Computed values

According to LC-ωPBE, ZrSnS3Se (P3m1) has a calculated widest DOS gap near the Fermi level EF of 6.246 eV and a calculated energy separation between the highest filled and lowest empty states of 6.246 eV. At the GW (G₀W₀@r2SCAN) level, Bi substituting for Se (4-fold site) in CaY2Se4 (P2/m) (1 in 16) (remark: doubtful) shows a calculated widest DOS gap near the Fermi level EF of 0.976 eV and a calculated energy separation between the highest filled and lowest empty states of 0.976 eV. At the HSE06 level, WNiO4 (P2/c, no. 13) (remark: not the ground state) shows a calculated widest DOS gap near the Fermi level EF of 3.636 eV, a calculated energy separation between the highest filled and lowest empty states of 3.636 eV and a maximum atom-resolved spin moment of 1.757 Bohr magnetons. In experiments on WNiO4 (P2/c), the band gap is 3.0 eV (monoclinic wolframite, powder, 300 K, optical absorption) and the ordered moment is 2.25 μB (for Ni, by neutron diffraction, on a single crystal). According to HSE06, V substituting for Mo in La2MoO6 (I41/acd) (1 in 4) (remark: doubtful: the cell isn't fully relaxed) has a calculated widest DOS gap near the Fermi level EF of 3.900 eV, a calculated energy separation between the highest filled and lowest empty states of 0.000 eV, a M_tot per cell of 1 Bohr magnetons and a maximum atom-resolved spin moment of 0.151 Bohr magnetons. Experiment gives La2MoO6 (I41/acd) an optical gap of 3.65 eV (at an unstated temperature, by reflection spectroscopy, on a powder). At the DD-RSH-CAM+SOC level, Tl on the Rb site in Cu2RbI3 (Pnma, no. 62) (1/8 substitution) shows a calculated widest DOS gap near the Fermi level EF of 4.310 eV and a calculated energy separation between the highest filled and lowest empty states of 4.310 eV. At the r²SCAN level, Br substituting for P in wurtzite BP (P63mc) (12.5% Br) (remark: doubtful: the cells may differ in a second way, such as a distortion that only some of them made, so their differences needn't come from the stated change) shows a calculated widest DOS gap near the Fermi level EF of 1.825 eV and a calculated energy separation between the highest filled and lowest empty states of 1.825 eV. When undoped BP (F-43m) is measured, the band gap is 2.1 eV. At the RS-DDH level, P on the O site (site 2 of 4) in hexagonal Al2SrO4 (P63, no. 173) (1/24 substitution) (remark: doubtful) shows a calculated widest DOS gap near the Fermi level EF of 3.938 eV. As measured, undoped Al2SrO4 (P21) has a band gap of 6.5 eV. According to HSE06, Cl on the Se site (site 2 of 2) in Pb7S4Se3 (C2/m, no. 12) (1/9 substitution) (remark: doubtful: the k-mesh, or the interpolation on it, may be too coarse) has a calculated widest DOS gap near the Fermi level EF of 0.731 eV.